DFT results

We ran r2SCAN on ordered Cs₀.₅Li₁.₅O (space group C2/m, #12) and found that its magnetization M is 0.00 μ_B/atom.
When CuScS2 (space group P3m1) is calculated with r2SCAN, the calculated Eg^dir is 1.74 eV. In the lab, CuScS2 (P3m1) shows a smallest direct gap of 2.3 eV (optical absorption).
We ran PBEsol on In2O3: In2O3 with 1 N and 2 Sn added, and 2 In removed, in charge state +1, structure 1e3121 and found that its energy relative to the starting structure is 0.02 eV.
When Pd₄Ba₃P₄ (space group P1, #1) is calculated with r2SCAN, the mass per unit volume is 5.50 g cm⁻³, the cohesive energy (E_coh) is 4.18 eV/atom and the DOS at the Fermi level is 0.416 per eV per atom.